Crystal; Space group; System; experimental value; Functional; Remark; Result
monoclinic Ga2In3As2Sb3; Cm; under uniaxial strain of -1.5% in the [100] direction; -; GGA-PBEsol; -; "energy relative to the unstrained cell 1.741 meV/atom; uniaxial stress, positive in tension -1.228 GPa"
rhombohedral PbCdSTe; R3m; fixed CdHgSTe cell; -; LDA; -; hole mass (harmonic mean over directions) 0.685 m_e
hexagonal SrKCO3F; P-6m2; ε_biax = +1% in the (11-20) plane; unstrained SrKCO3F (P-6m2): optical gap 6.36 eV (single crystal, UV transmission cut-off wavelength); GGA-PBE; -; calculated smallest direct gap 4.036 eV
hexagonal Al2NP; P-6m2; -; -; HSE; -; calculated band gap 1.3 eV
tetragonal TaTi2W4Al intermetallic; P4/mmm; -; -; MACE-MPA-0 (machine-learned potential); -; "elastic constant C44 64.45 GPa; Poisson's ratio (Hill average) 0.388; longitudinal speed of sound in a polycrystal 4.271 km/s; transverse speed of sound in a polycrystal 1.825 km/s; elastic Debye temperature 243.5 K"
orthorhombic Ni2GeSi; Pmn21; ε_biax = -1.5% in the (001) plane; -; GGA-PBE; doubtful; "density of states within about 0.2 eV of the Fermi level 0.329 states/eV per atom; energy relative to the unstrained cell 3.964 meV/atom"
orthorhombic Pb2TiHfO6 (lead titanium hafnium oxide); Pmm2; ε_biax = -1% in the (001) plane; -; optB88-vdW; -; "energy relative to the unstrained cell 1.977 meV/atom; mean in-plane stress, positive in tension -2.264 GPa"
trigonal AuCoSn2 intermetallic; P3m1; biaxially strained by +1.5% in the (0001) plane, cell otherwise fixed; -; GGA-PBEsol; -; "density of states within about 0.4 eV of the Fermi level 0.702 states/eV per atom; energy relative to the unstrained cell 6.426 meV/atom; mean in-plane stress, positive in tension 3.515 GPa"
WMo7N8; P3m1; +1% biaxial strain in the (0001) plane; -; GGA-PBEsol; -; "density of states within about 0.4 eV of the Fermi level 0.390 states/eV per atom; energy relative to the unstrained cell 3.708 meV/atom; mean in-plane stress, positive in tension 6.230 GPa"
monoclinic LiBiBr4 (lithium bismuth bromide); C2/m; -; -; PBE+D3(BJ); without LO-TO splitting; top optical phonon 246 cm-1
trigonal Cs2AgGaCl6 (cesium silver gallium chloride); P-3m1; under uniaxial strain of +1.6% in the [0001] direction; -; GGA-PBE; -; "energy relative to the unstrained cell 0.507 meV/atom; uniaxial stress, positive in tension 0.462 GPa"
ZrTi2VSi4; Pmm2; at 4 GPa; -; LDA; -; volume 14 Å³/atom
h-BN; P63/mmc; at 4.5 GPa; BN (hexagonal (layered), P63/mmc): smallest direct gap 6.42 eV (film, 300 K, photocurrent excitation spectroscopy); HSE06@PBE; -; calculated smallest direct gap 4.457 eV
cubic YLu3Ni4Sb4 (yttrium lutetium nickel antimonide); P-43m; at a pressure of 12 GPa; -; GGA-PBEsol; -; "lattice constant a 6.014 Å; density 10.20 g/cm³; mean distance to the nearest neighbour 2.599 Å"
CdO; P42/mnm; -; -; PBE+D4; -; lowest optical phonon at the zone centre (negative if imaginary) 24.84 cm⁻¹
MoCrB4; P6/mmm; +0.75% uniaxial strain along [1-100]; -; GGA-PBE; -; net moment 0.0 μB/atom
In4TeSe2S; -; sheet; -; r²SCAN; -; calculated band gap 1.7 eV
orthorhombic sodium oxide (Na2O); Pnma; under uniaxial strain of +1% in the [100] direction; unstrained Na2O (Fm-3m): volume 14.25 Å³/atom (diffraction); r²SCAN; -; volume 13 Å³/atom
rhombohedral MoSn3S8 (molybdenum tin sulfide); R-3m; -; -; PW91; -; volume 24 Å³/atom
cubic NiMg intermetallic; Pm-3m; -; -; GGA-PBE; -; volume 14 Å³/atom
rhombohedral In5Cl9 (indium chloride); R-3c; ε_biax = -2.4% in the (0001) plane; -; GGA-PBEsol; doubtful: the k-points may have missed a band edge, or a crossing of bands; mean electron mass 0.73 m_e
cubic Li2Sr intermetallic; Fd-3m; -; -; vdW-DF-cx; -; bulk modulus 13 GPa
Sn2SbI; P3m1; -; -; GGA-PBEsol; -; volume 37 Å³/atom
Al4P3As; Pmm2; -; -; PET-MAD-S 1.6 (machine-learned potential); -; volume 21 Å³/atom